- tetragonal strontium carbide (P42/mnm, #136): vdW-DF-cx theoretical smallest direct gap 2.395 eV
- wurtzite boron arsenide (P63mc, #186): DSH theoretical smallest direct gap 3.042 eV [observed: BAs (zinc blende, F-43m): smallest direct gap = 4.12 eV (300 K, spectroscopic ellipsometry)]
- rhombohedral ordered Cd0.75Hg0.25Te (R3m, #160), +1.5% uniaxial strain along [1-100]: B3PW91 theoretical smallest direct gap 1.086 eV [observed: Cd0.75Hg0.25Te (alloy, F-43m): optical gap = 1.15 eV (film, electrodeposited as x = 0.72, annealed at 300 C with Hg loss, optical absorption)]
- hexagonal AgYO2 (P63/mmc, #194), at 8 GPa: SOGGA11-X theoretical smallest direct gap 6.389 eV
- trigonal ordered Ga0.5Al0.5N (P3m1, #156), at 9 GPa: HSE06@PBE theoretical smallest direct gap 4.588 eV
- tetragonal ordered Ba0.8Sr0.2Te (I4/mmm, #139): HSE theoretical smallest direct gap 2.363 eV
- Cd2Zn4S3Se3 (P3m1), +1% biaxial strain in the (10-10) plane: DD-RSH-CAM theoretical smallest direct gap 2.103 eV
- Sr2HgO3 (R-3m): r²SCAN0 theoretical smallest direct gap 4.819 eV